[r²SCAN] CaNi2Cu3 (space group P6/mmm): ρ_calc = 6.87 g/cm³, energy relative to competing phases = 24 meV atom⁻¹, E_coh = 3.93 eV/atom, total DOS at the Fermi energy = 0.45 per eV per atom
[r2SCAN+rVV10] Bi3AlS6 (space group P21/m): cell volume per atom = 24.3 A^3/atom
[r²SCAN] Nb5Si3 (pentaniobium trisilicide) (space group I4/mcm), (310) surface: work function = 4.02 eV
[Boltzmann equation in r2SCAN+U] SrCuF4 (space group I4/mcm): off-diagonal share of the phonon thermal conductivity at 300 K in an r2SCAN+U BTE calculation = 10.60 %, average phonon linewidth-to-frequency ratio at 300 K from the Boltzmann transport equation with r2SCAN+U = 4.02 %
[HSE] Zr3Te4S2 (space group P3m1): calculated energy gap = 0.00 eV
[r²SCAN] ThCr2Si2-type SmCo2P2(105) slab: work function = 3.59 eV
[r²SCAN] LiLu4Ge4(021) slab (space group Pnma): surface energy per unit area = 1.29 J/m²
[r²SCAN] Na6Ge2S7 (space group C2/c), (11-2) surface (remark: perhaps lowered by a distortion): surface energy per unit area = 0.36 J/m²
[r²SCAN] Pu3Al (space group Pm-3m): net magnetic moment μ = 4.39 μB per atom
[r2SCAN+rVV10] ScTe4 (space group P4/mcc): cell volume per atom = 31.2 A^3/atom
[r2SCAN+U] LaCu3Cr4O12 (space group Im-3): average sound velocity v_m = 4.96 km s⁻¹, highest acoustic velocity v_max over all propagation directions = 8.10 km s⁻¹, slowest speed of sound in any crystal direction = 4.31 km s⁻¹, polycrystalline acoustic impedance = 48.8 MRayl, amorphous limit of the lattice thermal conductivity at 300 K from the Cahill model = 1.51 W m-1 K-1
[r²SCAN] Cr2GaC (space group P63/mmc): net transport spin polarization along the majority-spin direction = 0.00 %, minimum plasma energy ħω_p over all directions = 1.32 eV, intraband plasma frequency maximised over crystal directions = 2.86 eV, ρλ product = 25.5 10⁻¹⁶ Ω m², minimum ρλ over the transport axes = 19.9 10⁻¹⁶ Ω m², resistivity × electron MFP, worst axis = 58.0 10⁻¹⁶ Ω m²
[GGA-PBEsol] LaCo2Ga9(30-31) slab (space group P6/mmm), ISPIN = 1: surface energy per unit area = 1.06 J/m²
[r2SCAN+rVV10] Ba4Zr3O10(001) slab (space group I4/mmm): ionization energy = 4.14 eV
[r²SCAN] HfZr2Si2 (space group P4/mbm), (100) surface: surface energy per unit area = 2.21 J/m²
[full matrix elements in PBEsol, on HSE06's bands] AlAs (aluminium arsenide): mobility of electrons from a full-matrix-element calculation = 500 cm²/(V s)
[r²SCAN] CaMgHg (space group Pnma): net magnetic moment μ = 0.00 μB per atom
[r2SCAN+rVV10] CaSn4Te5 (space group R-3m): cell volume per atom = 32.0 A^3/atom
[MPB, on r2SCAN with the gap of HSE06] Ca5Ge2N6 (space group C2/c): short-wavelength limit of anomalous group-velocity dispersion in a waveguide = 728 nm
[Boltzmann equation in r2SCAN+U] ferberite (ferrous tungstate) (space group P2/c): off-diagonal share of the phonon thermal conductivity at 300 K in an r2SCAN+U BTE calculation = 7.76 %, mean fractional phonon linewidth ⟨Γ/ω⟩ at T = 300 K from r²SCAN+U = 2.4 %
[r²SCAN] CdGaAsS (space group Pca21): net magnetic moment μ = 0.00 μB per atom
[r²SCAN] Ta5N6 (space group P63/mcm), (11-23) surface: surface energy per unit area = 2.22 J/m²
[r2SCAN+rVV10, with independent particles] Cd3In2Se6 (space group R3), gap: own: largest principal refractive index in the long-wavelength limit = 2.65, single-oscillator energy E_0 = 3.9 eV
[r2SCAN+D4] TiTe5 (space group Cmcm): formation enthalpy = -0.41 eV/atom
[r²SCAN] YSe2 (space group C2/m): cell volume per atom = 28.2 A^3/atom
[r2SCAN+rVV10] V2Mo2O11 (space group R-3m): formation enthalpy = -2.17 eV/atom
[r²SCAN] η-W3Fe3C: maximum local moment m_max = 2.71 μ_B, saturation magnetisation μ_0M_s = 1.02 T, absolute value of the spin polarization at E_F = 6 %, E(lowest non-FM order) − E(FM) = 84 meV per magnetic atom
[r²SCAN] ScAl3N4 (space group Cm): static dielectric constant κ = 9.6; vs expt.: Sc0.25Al0.75N (alloy, wurtzite, P63mc): static permittivity 22 (film, along c, 300 K, capacitance-voltage)
[Meep, on r2SCAN+rVV10] ZrSnTe (space group P4/nmm), gap: HSE06, wavelength: 450, period: 100, width: 30, height: 150: wire-grid polarization extinction ratio (PER) at 450 nm = 32.2 dB, transmittance of the wire-grid polarizer at 450 nm = 73 %
[r2SCAN+U] Cu2O3 (copper sesquioxide) (space group R-3c): cell volume per atom = 9.4 A^3/atom
[r²SCAN] CeGa2 (space group P6/mmm): cell volume per atom = 22.6 A^3/atom
[r2SCAN+rVV10] Cs2WO4 (caesium tungstate) (space group Pnma), (010) surface: surface energy per unit area = 0.33 J/m²